Simulation summary

| formula | space group | case | method | remark | result | experiment |
|---|---|---|---|---|---|---|
| 3C-SiC | F-43m | -2.4% biaxial strain in the (001) plane | LDA | - | V/N 9.8 Å³ per atom | unstrained SiC (F-43m): volume 10.35 Å³/atom (diffraction) |
| C | R3̄m | at p = 3 GPa | rev-vdW-DF2 | doubtful: the cell's symmetry or starting geometry may have kept it from a lower structure | C44 -311.2 GPa | - |
| NaNGeO | R3m | - | PBEsol | without LO-TO splitting | highest-frequency Γ mode without LO–TO splitting 1011 cm⁻¹ | - |
| OsO2 | P42/mnm | - | PBE | - | DOS within ~0.2 eV of EF 0.500 states/eV per atom | - |
| ZnSe | Fm-3m | - | MACE-MPA-0 (machine-learned potential) | - | E_form -0.43 eV atom⁻¹ | ZnSe (F-43m): formation enthalpy -163 kJ/mol, or -0.8447 eV/atom (298 K) |
| AuPdIn | F4̄3m | - | PBEsol | - | V/N 20.3 Å³ per atom | - |
| TiSiC₂ | P4̄m2 | (110) plane strained biaxially by -1% | rSCAN | - | me* 0.52 m0 | - |
| cubic SrF₂ | - | - | PBE | - | V/N 16.7 Å³ per atom | volume 16.26 Å³/atom (diffraction) |
| WGeSi | I4mm | - | SevenNet-l3i5 (machine-learned potential) | - | C44 108.8 GPa; Poisson's ratio (Hill) 0.309; longitudinal acoustic velocity (polycrystalline average) 5.605 km s⁻¹; polycrystalline transverse sound velocity 2.944 km s⁻¹; θD from elastic constants 402.0 K | - |
| B1 KF | - | at p = 5 GPa | PBE | - | Poisson's ratio (Hill) 0.326; longitudinal acoustic velocity (polycrystalline average) 5.399 km s⁻¹; polycrystalline transverse sound velocity 2.746 km s⁻¹; θD from elastic constants 352.4 K | KF (Fm-3m) at ambient pressure: Poisson's ratio 0.28, longitudinal speed of sound 4.641 km/s (298 K), Debye temperature 335 K (from measurements near half the Debye temperature); KF (rock salt, Fm-3m) at ambient pressure: transverse speed of sound 2.55 km/s (polycrystal) |
| zinc-blende BP | - | +1.6% axial strain in the [001] direction | PBEsol | - | me* 0.31 m0 | unstrained BP (zincblende, F-43m): electron mass 0.67 m_e (300 K) |
| ZrMoN₂ | P6̄m2 | - | MACE-MPA-0 (machine-learned potential) | doubtful: it relaxed to a cell whose proportions differ from the given one's by over 8%; without LO-TO splitting | highest-frequency Γ mode without LO–TO splitting 461 cm⁻¹ | - |
| YPbS2 | P4/mmm | - | MS2 | - | DOS within ~0.4 eV of EF 0.443 states/eV per atom; energy of mixing ΔE_mix (reference states: YS and PbS, both in space group Fm3̄m) 128.5 meV/atom | - |
| zinc-blende CdTe | F-43m | +0.8% uniaxial strain along [110] | PBEsol on HSE06 bands + spin-orbit coupling | - | direction-averaged μe at 300 K 1302 cm² V⁻¹ s⁻¹; electron mobility parallel to the applied stress at 300 K 1308 cm² V⁻¹ s⁻¹; average μe perpendicular to the stress direction at T = 300 K 1299 cm² V⁻¹ s⁻¹; μh (300 K, directional average) 105.9 cm² V⁻¹ s⁻¹; μh along the stress axis at 300 K 86.91 cm² V⁻¹ s⁻¹; average hole mobility perpendicular to the stress at 300 K 115.3 cm² V⁻¹ s⁻¹ | unstrained CdTe (F-43m): hole mobility 100 cm²/(V s) (295 K); unstrained CdTe (zincblende, F-43m): electron mobility 1050 cm²/(V s) (300 K, high purity) |
| ZrTi2NbN4 | P4mm | - | r²SCAN | - | C33 560.1 GPa; C44 133.5 GPa; Poisson's ratio (Hill) 0.253; longitudinal acoustic velocity (polycrystalline average) 8.735 km s⁻¹; polycrystalline transverse sound velocity 5.021 km s⁻¹; θD from elastic constants 757.5 K | - |
| rock-salt NbC | Fm3̄m | at p = 10 GPa | PBEsol | - | DOS within ~0.2 eV of EF 0.349 states/eV per atom; average Fermi velocity 8.367 10⁵ m/s; orientationally averaged unscreened plasma frequency 7.745 eV; orientationally averaged ρλ figure of merit 6.930 10⁻¹⁶ Ω m² | - |